Benchmark for SmAg2Si2 (I4/mmm)

Volume: calculated: r2SCAN 18.75 Å³/atom | lab: 18.58 Å³/atom (diffraction)